Simulation summary

Crystal  Space group  Case  Method  Remark  Result  measured
Pd2BiTe (palladium bismuth telluride)  P-6m2  -  r2SCAN  -  E_form -0.35 eV atom⁻¹  -
SSb2Te2  Pnma  -  r2SCAN+rVV10  -  E_form -0.15 eV atom⁻¹  -
BaCu4S4 (barium copper sulfide)  I4/m  -  r2SCANh  -  atomic volume 18.8 Å³/atom  -
ordered MgTe0.2Se0.8  I-4  -  the study of doping limits (r2SCAN, against HSE06's band edges)  -  lowest Fermi level attainable by p-type doping, referenced to the VBM 0.55 eV; n-type doping limit below the CBM -0.614 eV  -
YbAgGe (ytterbium silver germanide)  P-62m  -  PBEsol  -  atomic volume 19.9 Å³/atom  volume 19.81 Å³/atom (diffraction)
Mg5Al7O16 (magnesium aluminum oxide)  P2/m  -  r2SCAN+rVV10  -  atomic volume 9.6 Å³/atom  -
Zr4SiC2  P63/mmc  -  r2SCAN  -  E_form -0.77 eV atom⁻¹  -
Lu6N5 (lutetium nitride)  C2/m  (021)-oriented surface  r2SCAN  -  surface energy per unit area 1.79 J/m2  -
RbY3O5  Pnma  -  r2SCAN  -  shear modulus μ 33 GPa; E 86 GPa  -
Ge3SbTe5Tl  R3m  -  r2SCAN  -  high-frequency dielectric constant ε_∞ (r2SCAN) 38.21  -
Ti-Be-Zn compound Ti2Be3Zn  P63/mmc  (11-23)-oriented surface  r2SCAN  -  surface energy per unit area 2.41 J/m2  -
Ti5Te (titanium telluride)  C2/m  (001)-oriented surface  r2SCAN  -  surface energy per unit area 1.12 J/m2  -
Ba4Cl5Sb  Pmn21  -  r2SCAN  -  shear modulus μ 12 GPa; E 30 GPa  -
Bi7CoSb24S48  P1  -  r2SCAN+rVV10  -  net spin moment 0.00 μ_B/atom  -
Zr7Ta8CrC16  P-1  -  PBEsol  -  shear modulus μ 204 GPa; E 494 GPa  -
TmNiGe2 (thulium nickel germanide)  Cmcm  (131)-oriented surface  RPBE  -  adsorption energy of OH calculated with the RPBE functional -0.80 eV; RPBE ΔE_ads(*Cl) -1.39 eV; ΔE(*Cl) − ΔE(*OH) (GGA-RPBE) -0.585 eV  -
pyrochlore O7Sm2Zr2  -  -  r2SCAN  -  shear modulus μ 96 GPa; E 245 GPa  shear modulus 90 GPa (powder), Young's modulus 231 GPa (powder)
Na4Sr2SiAs4  Cc  -  HSE06  -  E_form -0.77 eV atom⁻¹  -
AlNbO4 (aluminum niobium oxide)  P-421m  -  r2SCAN  -  density 4.93 g/cm^3; energy above the convex hull of competing phases 53 meV atom⁻¹; atomisation energy per atom 6.60 eV atom⁻¹  -
Hg3BeSe4 (mercury beryllium selenide)  I-42m  nitrogen in an interstitial position  r2SCAN+rVV10  -  N–host binding energy for a single guest atom -2.84 eV; ΔV on adding one N atom 5.6 Å^3; change in total magnetic moment of the cell on adding one N atom 1 μ_B  -
As2Bi4S3  P-3m1  silicon in an interstitial position  a hydrogen-like model (on r2SCAN+rVV10's band mass)  a hydrogen-like estimate  defect donor level below the conduction band edge 0.00 eV; depth of the deepest CTL from the closest band edge 0.02 eV  -
Hg3Cd8TcTe12 (mercury cadmium technetium telluride)  P1  (011)-oriented surface  r2SCAN+rVV10  perhaps lowered by a distortion  surface energy per unit area 0.47 J/m2  -
V7Ge (vanadium germanide)  Im-3m  -  r2SCAN  -  atomic volume 13.2 Å³/atom  -
Ge17O48Zn15  R3  nonmagnetic calculation  r2SCANh  -  density 6.26 g/cm^3  -